Simulation summary

Compound	Symmetry	Functional	Result	lab value
NaCl-type strontium monoselenide	-	RPBE	lattice parameter a 6.383 Å	a = 6.23 Å (cF8)
B3 beryllium sulphide	-	rVV10	lattice parameter a 4.887 Å	a = 4.865 Å (sphalerite, 298 K)
monoclinic double perovskite Sr$_2$InNbO$_6$	-	r2SCAN+D3	lattice parameter a 5.718 Å; b 5.751 Å; c lattice constant 9.917 Å; unit-cell angle β 125.30 deg	a = 5.733, b = 5.748 Å (X-ray powder diffraction, on the paper's own axes)
Ba$_2$ZrS$_4$	I4/mmm, #139	PBE+D3	lattice parameter a 4.941 Å; c lattice constant 15.659 Å	a = 4.854, c = 15.911 Å (single crystal, 100 K, single-crystal X-ray diffraction)
rock-salt uranium mononitride	-	BLYP	lattice parameter a 4.957 Å	a = 4.88 Å (face-centred cubic)
CsBiGeS$_4$	P2$_1$/c, #14	PBEsol	lattice parameter a 6.553 Å; b 6.784 Å; c lattice constant 19.108 Å; unit-cell angle β 112.50 deg	-
cubic perovskite barium tin oxide	-	HSE06+D3	lattice parameter a 4.088 Å	a = 4.115 Å (cubic perovskite)
Mn5Si3-type Y$_5$Si$_3$	-	r2SCAN+rVV10	lattice parameter a 8.438 Å; c lattice constant 6.371 Å	a = 8.403, c = 6.303 Å
MnP-type nickel monosilicide	-	revTPSS	lattice parameter a 5.101 Å; b 3.348 Å; c lattice constant 5.484 Å	a = 5.186, b = 3.331, c = 5.625 Å (powder X-ray diffraction, on the paper's own axes)
OsTe$_2$ (osmium ditelluride)	Pa$\bar{3}$, #205	HSE06	lattice parameter a 6.389 Å	a = 6.369 Å (pyrite)
B2 YCu	-	SCAN	lattice parameter a 3.452 Å	a = 3.476 Å (CsCl type, 298 K)
C15 GdIr$_2$	-	r2SCAN	lattice parameter a 7.565 Å	a = 7.55 Å (C15 Cu2Mg type)
tetragonal thallium monoselenide	-	PBE+D3	lattice parameter a 8.007 Å; c lattice constant 7.037 Å	a = 8.04, c = 7.01 Å (TlSe type)
LaPt	Cmcm	B3LYP	lattice parameter a 4.047 Å; b 11.329 Å; c lattice constant 4.664 Å	a = 3.974, b = 11.037, c = 4.558 Å (on the paper's own axes)
CsCuS$_6$	P$\bar{1}$, #2	vdW-DF-cx	lattice parameter a 7.007 Å; b 10.636 Å; c lattice constant 11.097 Å; angle between the b and c axes 74.65 deg; unit-cell angle β 87.01 deg; γ 78.46 deg	-
rock-salt sodium fluoride	-	vdW-DF2	lattice parameter a 4.675 Å	a = 4.62 Å (cubic)